{"compound": "Ca3Al2Si3O12", "space_group": "Ia-3d", "method": "PET-OMAD, Reuss's bound at 300 K, on a structure that the potential relaxed and DFT didn't", "bulk modulus K [GPa]": 151, "measured": "bulk modulus = 167 GPa (grossular, 300 K)"}
{"compound": "LiSrAl3N4", "space_group": "P-1", "method": "r2SCANh", "cell length a [Å]": 5.825, "lattice parameter b [Å]": 7.457, "c-axis length [Å]": 9.896, "α [degrees]": 83.63, "angle between the a and c axes [degrees]": 76.83, "interaxial angle gamma [degrees]": 79.59}
{"compound": "LiBaF3", "space_group": "Pm-3m", "method": "HSE06+D3", "calculated bandgap [eV]": 8.80, "measured": "band gap = 9.8 eV"}
{"compound": "Sr2YTaO6", "space_group": "P21/c", "method": "B3LYP", "atomic volume [Å3/atom]": 14.4, "measured": "volume = 14.04 Å³/atom (293 K, diffraction)"}
{"compound": "Pb3(B3O7)(NO3)", "space_group": "Pnma", "method": "HSE06, corrected for spin-orbit coupling", "formation energy per atom [eV/atom]": -1.58}
{"compound": "CsCl-type LuIr", "method": "revPBE", "formation energy per atom [eV/atom]": -0.88, "measured": "formation enthalpy = -171 kJ/mol, or -0.886 eV/atom (298 K, high temperature calorimetry)"}
{"compound": "B1 DyAs", "method": "revPBE+D3", "atomic volume [Å3/atom]": 23.4, "measured": "volume = 24.14 Å³/atom (diffraction)"}
{"compound": "NdScO3", "space_group": "Pnma", "system": "on the r2SCAN structure", "method": "B3LYP", "remark": "4f levels left out", "calculated bandgap [eV]": 6.42, "measured": "NdScO3 (Pnma): band gap = 5.52 eV (film, ellipsometry)"}
{"compound": "SmAlO3", "space_group": "Pnma", "method": "HSEsol", "orientation-averaged shear modulus G [GPa]": 128, "E (polycrystalline average) [GPa]": 320, "polycrystalline Poisson's ratio ν": 0.244, "elastic constant C11 [GPa]": 317, "elastic constant C12 [GPa]": 113, "elastic constant C13 [GPa]": 126, "measured": "shear modulus = 123 GPa (perovskite, isotropic aggregate)"}
{"compound": "wurtzite BeO", "method": "rev-vdW-DF2", "longitudinal velocity of sound [km/s]": 11.9, "transverse speed of sound [km/s]": 7.26, "Debye temperature [K]": 1248, "measured": "longitudinal speed of sound = 11.54 km/s (ceramic, 5.6% voids), transverse speed of sound = 7.11 km/s (isotropic average), Debye temperature = 1173 K (approximate)"}
{"compound": "ZnWO4", "space_group": "P2/c", "method": "DFT-PBE", "cell length a [Å]": 4.735, "lattice parameter b [Å]": 5.815, "c-axis length [Å]": 4.965, "angle between the a and c axes [degrees]": 90.83, "measured": "a = 4.698, b = 5.722, c = 4.928 Å (powder XRD, on the paper's own axes)"}
{"compound": "PbTaSe2", "space_group": "P-6m2", "method": "r2SCAN+rVV10", "cohesive energy per atom [eV/atom]": 4.98}
{"compound": "marcasite-type OsP2", "space_group": "Pnnm", "system": "on the r2SCAN structure", "method": "G₀W₀@r2SCAN", "calculated bandgap [eV]": 1.08, "measured": "band gap = 1.2 eV (C18)"}
{"compound": "SrMn2As2", "space_group": "P-3m1", "method": "DFT-PBE", "site-resolved spin magnetic moment of Mn [μ_B]": 3.55, "measured": "ordered moment = 3.6 μB (trigonal CaAl2Si2-type, for Mn, neutron diffraction)"}
{"compound": "ferruccite (NaBF4)", "method": "DFT-PBEsol", "formation energy per atom [eV/atom]": -2.97, "measured": "formation enthalpy = -1844.7 kJ/mol (298 K)"}
{"compound": "Co2MnGe", "space_group": "Fm-3m", "method": "r2SCAN+D3", "atomic volume [Å3/atom]": 11.3}
{"compound": "Sm4GaSbS9", "space_group": "Aea2", "method": "rev-vdW-DF2", "cell length a [Å]": 13.664, "lattice parameter b [Å]": 13.979, "c-axis length [Å]": 14.206, "measured": "a = 13.64, b = 13.983, c = 14.166 Å (293 K, diffraction, on the paper's own axes)"}
{"compound": "α-Al2O3", "space_group": "R-3c", "method": "optB86b-vdW", "longitudinal velocity of sound [km/s]": 10.7, "transverse speed of sound [km/s]": 6.26, "Debye temperature [K]": 1005, "measured": "longitudinal speed of sound = 10.7 km/s (ceramic, elastic shock wave velocity, density 3.92 g/cm3), transverse speed of sound = 6.25 km/s (ceramic, AD995 alumina, density 3.88 g/cm3), Debye temperature = 1010 K (sapphire)"}
{"compound": "gillespite I (BaFeSi4O10)", "method": "rVV10", "formation energy per atom [eV/atom]": -2.72}
{"compound": "h-YMnO3", "space_group": "P63cm", "method": "HSE06+D3", "site-resolved spin magnetic moment of Mn [μ_B]": 3.22, "measured": "ordered moment = 2.9 μB (hexagonal, for Mn, 30 K, neutron powder diffraction)"}
{"compound": "Ta4AlC3", "space_group": "P63/mmc", "method": "r2SCAN+D4", "cell length a [Å]": 3.084, "c-axis length [Å]": 24.576, "measured": "a = 3.1, c = 24.1 Å (α)"}
{"compound": "Sc3CrO6", "space_group": "R-3", "method": "HSE06+D3", "atomic volume [Å3/atom]": 11.1}
{"compound": "FeOCl", "space_group": "Pmmn", "method": "r2SCAN+D4", "orientation-averaged shear modulus G [GPa]": 26.1, "E (polycrystalline average) [GPa]": 64.5, "polycrystalline Poisson's ratio ν": 0.237, "elastic constant C11 [GPa]": 151, "elastic constant C12 [GPa]": 55.8, "elastic constant C13 [GPa]": 13.3}
{"compound": "cadmium thiogallate (CdGa2S4)", "method": "vdW-DF-cx", "calculated bandgap [eV]": 2.17, "measured": "band gap = 3.44 eV (single crystal, photoelectric measurements)"}